First-principles data

Within r2SCAN meta-GGA, a hexagonal Ni3Lu2Si(10-10) slab (P6_3/mmc, hexagonal) (no spin) is found to have a surface energy per unit area of 1.75 J/m^2.
Within r2SCAN meta-GGA, Ba3CrO6 (Cmc21) is found to have a D_calc of 4.61 g/cm^3, an energy above the convex hull of competing phases of 18 meV per atom and an energy of cohesion of 5.30 eV atom⁻¹.
L11 CuNi was studied in r2SCAN meta-GGA (remark: the magnetic order is undecided), where its largest atomic magnetic moment equals 0.46 Bohr magnetons, its μ_0M equals 0.00 T, its unsigned degree of spin polarisation at E_F equals 0.00 % and its E(lowest non-FM order) − E(FM) equals -3 meV per magnetic atom.
Within r2SCAN meta-GGA, hexagonal Ti4GeC3 (P6_3/mmc, hexagonal) is found to have an elongation of the crystal's equilibrium form of 1.33, an equilibrium crystal shape (ECS) flatness of 1, an area fraction of the dominant facet family in the Wulff shape of 54 %, a mean specific surface energy of the Wulff polyhedron of 2.32 J/m^2, an E_form (5 nm NP) of -0.739 eV atom⁻¹ and a sphericity Ψ of the equilibrium particle shape of 0.92.
Experiment gives NiSi (Pnma) a highest zone-centre phonon of 398 cm⁻¹ (film, Raman scattering at room temperature). Within r2SCAN, harmonic, epsilon-FeSi-type NiSi is found to have a r2SCAN wavenumber of the lowest Γ-point optical phonon (negative when imaginary) of 121 cm^-1, an ω_max(Γ) (r2SCAN, no LO-TO splitting) of 389 cm^-1, a lowest wavenumber of the cell-doubling phonons calculated with r2SCAN (negative if imaginary) of 106 cm^-1, a largest imaginary phonon frequency (r2SCAN, given as negative, 0 if none) of 0 cm^-1, an upper limit of the r2SCAN phonon spectrum of 401 cm^-1 and an average phonon frequency (r2SCAN) of 237 cm^-1.
Within r2SCAN meta-GGA, tetragonal CoCu2Sr2O2S2 (I4/mmm, tetragonal) is found to have a D_calc of 5.38 g/cm^3, an energy above the convex hull of competing phases of 65 meV per atom and an energy of cohesion of 4.64 eV atom⁻¹.
an orthorhombic Cs2SiP2(100) slab (Ibam, orthorhombic) was studied in r2SCAN meta-GGA, where its surface energy per unit area equals 0.16 J/m^2.
Within r2SCAN with the RPA's correction, neutral V_{N} in tetragonal ZrMgN2 (I4_1/amd, tetragonal) is found to have a formation energy of a neutral vacancy of the highest-electronegativity element, including the random phase approximation correction of 3.18 eV.
Within r2SCAN meta-GGA, orthorhombic Pd4Tm3Ge4 (Immm, orthorhombic) is found to have a bulk modulus B_0 of 128 GPa.
Within r2SCAN+rVV10, ZnAl2Te4 (I-4) is found to have a shear modulus G of 23 GPa and an elastic modulus (E) of 56 GPa.
orthorhombic Ni5Mn2Ge (Pbam, orthorhombic) was studied in r2SCAN meta-GGA, where its formation energy per atom equals -0.27 eV atom⁻¹.
Within r2SCAN meta-GGA, rhombohedral Zr4HoNd3O14 (R-3m, rhombohedral) is found to have a mean atomic volume of 13.7 Å³/atom.